Computed values

When Co2Ni3CuAl6 (Cm) (-3% uniaxial strain along [001]) is calculated with PET-OMat-S (machine-learned potential), the E_strained − E_unstrained is 7.289 meV atom⁻¹ and the uniaxial stress σ (positive in tension) is -6.592 GPa.

We ran PBEsol+D3(BJ) on BaSrO2 (R-3m) and found that its me* is 0.50 mₑ.

We ran DFT (PBE) on ordered InGa₀.₅Al₀.₅O₃ (P6̄m2) and found that its V/N is 11.6 Å3/atom.

We ran PET-MAD-S 1.6+D3(BJ) (machine-learned potential) on HfPtS₄ (C2/m) (remark: without LO-TO splitting) and found that its highest phonon wavenumber at q = 0 (without LO–TO splitting) is 344 cm-1.

When 2H-ZnSe ((0001) in-plane biaxial strain of +0.75%) is calculated with DFT (PBEsol), the εzz (z normal to the (0001) plane) is -0.456 %.

When ZrTiS3Se (P3m1) is calculated with r²SCAN+rVV10 (remark: doubtful: the gap is so narrow that the bands may be inverted), the directionally averaged hole effective mass (harmonic mean) is 0.174 mₑ.

When Mo4SSe7 (P3m1) (-1% biaxial strain in the (0001) plane) is calculated with HSE06@PBE, the theoretical Eg (direct) is 1.479 eV.

We ran r2SCAN meta-GGA on CoNiGe₂ (Pmc2₁) ((100) in-plane biaxial strain of -2%) (remark: doubtful) and found that its electronic DOS in a window of about ±0.2 eV centered on the Fermi energy is 0.241 states/eV per atom.

We ran DFT (PBEsol) on ordered Sn₀.₅Ge₀.₅ (R3̄m) and found that its Fermi-level density of states is 0.177 states/eV per atom.

When ordered Cd₀.₅Hg₀.₅MnS₂ (P3m1) (in the unit cell of CdHgZn₂S₄) is calculated with DFT (PBEsol), the magnetic moment is 1.24 μB/atom.

We ran DFT-LDA on NbO₂ (Fm3̄m) and found that its heat of formation is -2.79 eV atom⁻¹. As measured, NbO2 (deformed rutile, I41/a) has a formation enthalpy of -190.4 kcal/mol (298.15 K, third-law analysis of data at 1673-1823 K, H2 reduction equilibrium).

When GeSi₅ (P3m1) (in the unit cell of SnSi₅) is calculated with DFT (PBEsol), the average nearest-neighbor distance is 2.424 angstrom and the average nearest-neighbor distance at the 4-coordinate Ge site is 2.454 angstrom.

We ran PBE+D3(BJ) on MoCrSe₆ (Pm) and found that its average distance from the Se site to the atoms in its nearest-neighbour shell is 2.281 angstrom.

When ordered Sn₀.₁₂₅Ge₀.₈₇₅Se (Cm) ((001) in-plane biaxial strain of +2.4%) is calculated with DFT-LDA, the V/N is 23.1 Å3/atom.

When ordered Ge₀.₂₅Si₀.₇₅ (P4̄m2) is calculated with GFN1-xTB (tight binding) (remark: without LO-TO splitting), the highest phonon wavenumber at q = 0 (without LO–TO splitting) is 436 cm-1. In experiments on Ge0.25Si0.75 (diamond-type random alloy, Fd-3m), the highest zone-centre phonon is 502 cm⁻¹ (film, 300 K, Raman scattering).

When Li₃OCl (Pm3̄m) ((111) in-plane biaxial strain of +2.25%) is calculated with DFT (PBEsol), the ε(0) is 17.4.